Calculated properties

* tetragonal ZnMgO2(001) surface (I41/amd), 6.4 Å thick film: HSEsol theoretical bandgap energy 2.82 eV [experiment: Mg0.5Zn0.5O (alloy): band gap = 4.5 eV (film)]
* monoclinic SnZrS3Se (Cm), neutral missing S atom (site 3 of 3), 36-atom cell, chemical potentials of the pure elements: rVV10 formation enthalpy 1.00 eV
* trigonal Pd7Pt4Rh (P-3m1), Zn at the Pd position (site 4 of 4), x_Zn = 3.57%: DFT-r2SCAN lattice parameter a 2.755 Å, c-axis length 27.15 Å, ⟨d⟩ from the doped site to its 12 NNs 2.747 Å, ΔV_atom/V_atom -0.282 %
* orthorhombic AlBiO3(001) surface (Pcca), 19.6 Å thick film: DFT-HSE06 average nearest-neighbor distance 1.844 Å, geometric slab thickness excluding atomic radii 17.86 Å, minimum interatomic distance 1.706 Å
* tetragonal Zn4Rh5Si(101) surface (P4/mmm), 5.8 Å thick film: N12 workfunction 4.03 eV
* tetragonal CoZr2 (I4/mcm): DFT-HSE06 mean atomic volume 18.3 Å^3/atom [experiment: volume = 18.62 Å³/atom (diffraction)]
* orthorhombic Zn2PdPt5 (Pbam), neutral Zn-on-Pt antisite defect (site 3 of 3), calculated in a cell of 32 atoms: DFT-r2SCAN average outward breathing displacement of the defect's nearest neighbours -0.018 Å, largest displacement of a host atom 0.074 Å
* Pb2Pd, (100)-oriented slab, ~14 Å thick, outermost Pb replaced by Ge: DFT-PBEsol (remark: doubtful) electronic DOS in a window of about ±0.2 eV centered on the Fermi energy 0.633 states/eV per atom
* rhombohedral Zn3Cd2S2Se3 (R3m): DFT-HSE06 mean atomic volume 24.1 Å^3/atom
* rhombohedral strontium monouranate (SrUO4) (R-3m): DFT-HSE06 mean atomic volume 13.5 Å^3/atom
* orthorhombic Al4In4N2AsP5 (Imm2): GFN1-xTB (tight binding) mean atomic volume 21.3 Å^3/atom
* Sn2InPd2Au, (10-10)-oriented slab, ~12 Å thick, indexed on the ordered crystal's axes, outermost Sn replaced by Bi: DFT-PBEsol workfunction 4.18 eV
* monoclinic Al3InP4 (Cm), neutral missing In atom, calculated in a cell of 48 atoms: DFT-r2SCAN average outward breathing displacement of the defect's nearest neighbours -0.162 Å, largest displacement of a host atom 0.332 Å
* triclinic Al4Ga4NP7 (P1): HISS theoretical largest gap near EF 1.402 eV, theoretical HOMO-LUMO energy gap ΔEHL 1.402 eV
* triclinic MoTiZr2C4 (P-1), Ge at the C position (next to 2 Mo, 1 Ti and 3 Zr), on 1 of 16 sublattice sites: r²SCAN+SOC electronic DOS in a window of about ±0.4 eV centered on the Fermi energy 0.300 states/eV per atom
* orthorhombic HgCd3Se2Te2 (Amm2): DFT-HSE06 enthalpy of formation -0.57 eV atom⁻¹